Computed values

Sm2PdGa3 in Cm / r2SCAN meta-GGA (remark: 4f moments left out) / net magnetization 0.00 μB per atom
calcium scandate (CaSc2O4) in Pnma, (001) slab / r2SCAN meta-GGA (remark: on (001), with the saddle 0.51 eV below the gas) / H2O dissociation barrier starting from the gas-phase molecule at the DFT level used 0.00 eV
LiYI4 in P2/m / r2SCAN+D4 / calculated density 4.41 g cm⁻³ / formation energy with respect to competing phases 14 meV/atom
mercury polonide (HgPo) in Fm-3m, (100) slab / r2SCAN meta-GGA / workfunction 4.76 eV
Ca2BeN2 in P21/c / r2SCAN meta-GGA / bulk modulus K 60 GPa
Heusler Pd2MnSb / r2SCAN meta-GGA / enthalpy of formation -0.45 eV per atom
ordered AgCd0.5Zn0.5 in P4/mmm / r2SCAN meta-GGA / calculated density 9.56 g cm⁻³ / formation energy with respect to competing phases 9 meV/atom / cohesive energy 2.12 eV per atom / DOS at the Fermi level 0.23 per eV per atom
MnAs2O6 in P-31m / r2SCAN+U / formation energy of the most stable exchange antisite pair 2.36 eV
Y2FeCrO6 in P21/c, (010) slab / r2SCAN+U / E_surf 1.65 J m⁻²
GdNi2Sn in Pmma / r2SCAN meta-GGA / G 23 GPa / Young's modulus 63 GPa
MgGaAl in Pnma / r2SCAN meta-GGA / bulk modulus K 67 GPa
AgInSnS4 in Imma / r2SCAN+rVV10 / cell volume per atom 22.3 Å3/atom
Ti3GeN2 in P63/mmc, dilute-limit Al incorporation / r2SCAN meta-GGA / N-site substitutional solution enthalpy of Al 5.47 eV / heat of solution of aluminum on the nitrogen sublattice at the solubility limit 6.24 eV / ΔV per Al-for-N substitution 15.7 Å^3
Y2MoO6 in C2/c / DD-r2SCANH with spin-orbit coupling / calculated band-gap energy 4.20 eV
vanadomalayaite (CaVSiO5) / r2SCAN+U / cell volume per atom 11.2 Å3/atom
Ag2ZnAl in Pmm2 / r2SCAN meta-GGA / calculated density 7.97 g cm⁻³ / formation energy with respect to competing phases 27 meV/atom / cohesive energy 2.72 eV per atom / DOS at the Fermi level 0.26 per eV per atom
ditungsten boride (W2B) in I4/mcm, (001) slab / RPBE / workfunction 4.86 eV
ZrRhSi2 in Pnma, (010) surface / r2SCAN meta-GGA / workfunction 4.25 eV
AgZn2InTe4 in I-42m / r2SCAN meta-GGA / enthalpy of formation -0.46 eV per atom
Ta63N64Po in Fm-3m, spin-unpolarized / r2SCAN meta-GGA / calculated band-gap energy 0.00 eV
zinc-blende InAs in F-43m / HSE06 with spin-orbit coupling / calculated band-gap energy 0.30 eV; vs expt.: band gap = 0.35 eV (298 K)
PtBi2 in P31m / r2SCAN+rVV10 / calculated density 13.06 g cm⁻³ / formation energy with respect to competing phases 51 meV/atom / cohesive energy 3.96 eV per atom / DOS at the Fermi level 0.30 per eV per atom; vs expt.: PtBi2 (pyrite, Pa-3): density = 13.526 g/cm³ (298 K)
BaAgTl3 in I4mm, (112) surface / RPBE (remark: relaxed again to a volume 11% larger than its try's) / H adsorption energy (RPBE) 0.17 eV
Mn2AlCr3Se8 in R-3m / HSE06 hybrid DFT / calculated direct band gap 1.93 eV
potassium tetraselenotungstate (K2WSe4) in Pnma, (102) slab / r2SCAN+rVV10 / E_surf 0.25 J m⁻²
AgSn2Se3 in C2/m, (20-1) surface / r2SCAN+rVV10 / workfunction 4.68 eV
La4ZrN4 in R-3m / r2SCAN meta-GGA / net magnetization 0.00 μB per atom
SrRh2Ge2 in I4/mmm / r2SCAN meta-GGA / enthalpy of formation -0.85 eV per atom
Zr2MnIr3 in R-3m / r2SCAN meta-GGA / cell volume per atom 16.5 Å3/atom
TiNb2N in P4/nmm, (001) slab / r2SCAN meta-GGA / E_surf 1.95 J m⁻²
GeSeCl2 in Pnna, substitutional Ga on the Ge site (GaGe) / r2SCAN+rVV10, against HSE06's band edges / deepest defect energy level (above the VBM or below the CBM, whichever is closer) 1.59 eV / dopant acceptor level above the VBM 1.59 eV
Li2CdGeS4 in Pmn21 / HISS / calculated E_g (HISS) 3.98 eV / calculated difference between the lowest direct and fundamental band gaps (E_dir − E_g) in HISS 0.00 eV; vs expt.: band gap = 3.15 eV